First-principles data

WZ InP / DFT (r2SCAN) / volume per atom 25.8 Å^3/atom; vs experimental value: InP (F-43m): volume = 25.41 Å³/atom (diffraction)
YbOs$_2$Si (space group Cmcm) / DFT (r2SCAN) / net magnetization 0.00 μB per atom
rhombohedral double perovskite La$_2$NiMnO$_6$, start: HSE06 / G0W0@HSE06 / QP energy gap E$_g$ from HSE06-based G0W0 3.30 eV / minimum direct quasiparticle gap within a single spin channel (G_0W_0, HSE06 starting point) 3.91 eV / CBM spin splitting ΔE$_{CBM}$ (G₀W₀/HSE06) 0.82 eV / valence band edge spin splitting (HSE06+G0W0) 0.26 eV; vs experimental value: La2NiMnO6 (P21/c): band gap = 1.4 eV
CsMo3O8 (space group P-3m1) / DFT (r2SCAN) / theoretical density 3.88 g/cm3 / energy relative to the most stable decomposition products 28 meV per atom / energy of cohesion 5.51 eV/atom
Ba$_2$VSi$_2$O$_8$ (space group P4bm) / r²SCAN+U (remark: the magnetic order is undecided) / net magnetization 0.00 μB per atom
Li$_3$Mo$_5$N$_8$ (space group P2/m), spin polarisation off / DFT (r2SCAN) / theoretical density 6.74 g/cm3 / energy of cohesion 5.18 eV/atom / density of states at the Fermi energy 0.193 per eV per atom
TiIrP (space group Pnma) / DFT (r2SCAN) / volume per atom 13.8 Å^3/atom
CoGa$_2$Te$_4$ (space group I$\bar{4}$) / DFT (r2SCAN) / site magnetic moment (max.) 2.28 μ_B / magnetisation μ$_{0M}$ 0.00 T / min(E$_{non}$-FM) − E$_{FM}$ -26 meV per magnetic atom
Na$_2$Tl$_5$Bi (space group I4/mmm) / DFT (r2SCAN) / formation energy -0.13 eV/atom
BaAl$_3$ (space group Cmcm) / DFT (r2SCAN) / theoretical density 3.45 g/cm3 / energy of cohesion 3.46 eV/atom / density of states at the Fermi energy 0.395 per eV per atom
LiLaSnP2 (space group R-3m) / DFT (r2SCAN) / net magnetization 0.00 μB per atom
NaAgZr2F11 (space group P-1) / DFT (r2SCAN) / formation energy -3.36 eV/atom